DFT results

crystal	symmetry	system	functional	remark	result	experiment
SrAl₆HfO₁₂	C2, No. 5	neutral Al monovacancy (site 4 of 4), 40-atom cell	r2SCAN meta-GGA	-	calculated largest E_g near the Fermi energy 3.236 eV; calculated E_LUMO − E_HOMO 0.454 eV	-
CrPd₅Au₆(001) surface	Immm, No. 71	6.0 Å film	r2SCAN meta-GGA	not the ground state	net spin moment 0.31 Bohr magnetons per atom	-
zircon-type GdVO₄	-	Bi substituting for vanadium, 1 in 6	DFT (PBEsol)	-	a 7.230 angstrom; c 6.407 angstrom; average bond length at the dopant site (4 nearest neighbors) 1.973 angstrom; volume change per atom 3.038 %	-
NaF3	R-3m	(11-20) surface, 5.6 Å film	DFT (PBEsol)	-	ionization potential 7.67 eV	-
AsS2	-	neutral As-on-S antisite (next to 1 S) in a sheet, 30-atom cell	vdW-DF-C09	doubtful	workfunction 5.33 eV	-
ZnTe(10-10) surface	P6₃mc, No. 186	7.4 Å film	HSE06@PBE	-	calculated energy gap 2.25 eV	bulk ZnTe (F-43m): band gap 2.39 eV (2 K)
ScFe3	R-3m	neutral Fe vacancy (site 3 of 3), 36-atom cell	r2SCAN meta-GGA	-	near-Fermi-level density of states (DOS, window half-width ≈ 0.4 eV) 0.733 states/eV per atom; near-E_F spin polarization -53.77 %; total spin moment m_s of the cell 55.1 μB; maximum local spin moment 2.781 μB	-
Ti4W	P21/m	(001) surface, 20.7 Å film	SevenNet-0 (machine-learned potential)	-	γ_surf 2.23 J m-2	-
BeCdSn₂P₄	I-4, No. 82	-	r2SCAN meta-GGA	-	hole effective mass (harmonic mean over directions) 0.213 m_e; G_VRH 41.35 GPa; modulus of elasticity (Hill average) 104.1 GPa; stiffness matrix element C11 107.9 GPa; stiffness matrix element C12 53.06 GPa; stiffness matrix element C13 53.33 GPa	-
Ca₂In₄O₇N	P1, No. 1	middle pair	SOGGA11	-	calculated largest E_g near the Fermi energy 1.177 eV; calculated E_LUMO − E_HOMO 0.000 eV	-
ordered In₀.₂Al₀.₈P₀.₂Sb₀.₈(100) surface	I-4, No. 82	14.4 Å film	HSE12	-	calculated smallest direct gap 1.253 eV	-
HfPt₄S₄Se₆	Cm, No. 8	-	r2SCAN+D3(BJ)	-	average electron effective mass 0.50 m_e	-